DFT results

* Mn2SeTe (space group R3m): MACE-MPA-0 (machine-learned potential) (remark: not the ground state) lowest optical phonon at the zone centre (negative if imaginary) 40.07 cm⁻¹
* InAlO3 (space group #8), -3% biaxial strain in the (001) plane, other dimensions held: revPBE+D3 calculated band gap 1.78 eV
* zinc-blende CdTe: DFT-LDA Poisson's ratio (Hill average) 0.349, longitudinal speed of sound in a polycrystal 3.338 km/s, transverse speed of sound in a polycrystal 1.608 km/s, elastic Debye temperature 168.5 K [observed: Poisson's ratio = 0.4, longitudinal speed of sound = 3.4 km/s (zincblende, 300 K), transverse speed of sound = 1.7 km/s (zincblende, 300 K), Debye temperature = 158 K (from elastic constants, from measured elastic constants)]
* MnCoB2 (space group #119): GGA-PBEsol volume 7.8 Å³ per atom
* ordered Ti0.4Zr0.6N (space group #166): PET-OMAD-S (machine-learned potential) formation energy -1.93 eV per atom
* ScPb2TaO6 (space group #123): WC calculated band gap 1.89 eV
* Bi2CrO5 (space group #36): PBE+U net magnetic moment 0.25 μB per atom
* LaYGa2O6 (space group #123): HSE06@PBE (remark: doubtful: the pseudopotential, basis or grid may have caused an error) calculated smallest direct gap 4.960 eV
* AsF5 (space group #87): DFT-LDA volume 11.8 Å³ per atom [observed: AsF5 (P63/mmc): volume = 15.42 Å³/atom (diffraction)]
* WGeSi (space group #8): GGA-PBE density of states within about 0.2 eV of the Fermi level 0.183 states/eV per atom
* ordered Mg0.375Zn0.625S0.5Se0.5 (space group #6), -0.75% uniaxial strain along [010]: GGA-PBEsol mean electron effective mass 0.16 electron masses
* CdSnO2 (space group #11): PBE+D3(BJ) calculated smallest direct gap 0.976 eV
* InTe (space group #194): HSE calculated smallest direct gap 0.915 eV [observed: InTe (P63/mmc): band gap = 2.1 eV (film, 1 layer, scanning tunnelling spectroscopy)]
* In2Pd3Ge (space group #166), on the lattice of Ca2Pd3Ge: GGA-PBE density of states within about 0.2 eV of the Fermi level 0.558 states/eV per atom
* Cd3SeTe2 (space group C222): TPSS (remark: doubtful: it includes the strain energy of another functional's geometry) formation energy -0.38 eV per atom
* TiO2 (space group #152), -0.5% uniaxial strain along [0001]: WC energy relative to the unstrained cell -0.155 meV/atom, uniaxial stress, positive in tension -0.131 GPa
* HfW3Si4 (space group #25): PET-OMAD-S (machine-learned potential) lowest optical phonon at the zone centre (negative if imaginary) 52.36 cm⁻¹
* alpha-NaCoO2: GGA-PBEsol (remark: doubtful) mean electron effective mass 1.06 electron masses
* In5AlPSb5 (space group #8), +2% uniaxial strain along [100], other dimensions held: DFT-LDA calculated band gap 0.00 eV
* Sr2MnCrO6 (space group #123): GGA-PBE density of states within about 0.2 eV of the Fermi level 0.423 states/eV per atom, spin polarisation near the Fermi level 97.28 %, largest spin moment on one atom 2.800 μB
* ScLuO3 (space group #161): GGA-PBE volume 12.9 Å³ per atom
* NaBS2 (space group #14), +1.5% biaxial strain in the (001) plane: GGA-PBEsol volume 25.2 Å³ per atom [observed: unstrained NaBS2 (R-3c): volume = 20.65 Å³/atom (diffraction)]
* ordered Hf0.5Ti0.5WO4 (space group #35): PET-OMAD-S (machine-learned potential) (remark: without LO-TO splitting) highest zone-center phonon frequency 756 cm⁻¹
* Ta2O5 (space group #65), started as P2/m: WC energy relative to the Cmmm structure 0.00 meV/atom